Experiment gives Nb3AgO8 (Ibam) a volume of 11.16 Å³/atom (diffraction). DFT (r2SCAN) predicts that Nb3AgO8 (C2/c) has a V/N of 13 Å³ per atom.
DFT (r2SCAN) predicts that Al3Rb6H4F11 (P-42m) has a V/N of 20 Å³ per atom.
DFT (r2SCAN) predicts that Pd2Ni13Ta5 (Pmmn) has a V/N of 12 Å³ per atom.
r²SCAN+rVV10 predicts that Pd2Cd3 (C2/m) has a V/N of 17 Å³ per atom.
r²SCAN+rVV10 predicts that CsSnTe2 (C2/m) has a V/N of 43 Å³ per atom.
r²SCAN+rVV10 gives AlMg7BiTe7 (R3m) a V/N of 33 Å³ per atom.
DFT (r2SCAN) gives ordered GaSb0.125As0.875 (Pmn21) a V/N of 24 Å³ per atom.
r²SCAN+rVV10 predicts that Sc30MnGdTe16S32 (Pmm2) has a V/N of 25 Å³ per atom.
DFT (r2SCAN) predicts that MgCo2Zn (I4/mmm) has a V/N of 13 Å³ per atom.
r²SCAN+U predicts that V4TiO5 (I4/m) has a V/N of 10 Å³ per atom.
DFT (r2SCAN) predicts that PbTlHf5B8 (P3m1) has a V/N of 13 Å³ per atom.
DFT (r2SCAN) predicts that ScLa7 (Cmmm) has a V/N of 36 Å³ per atom.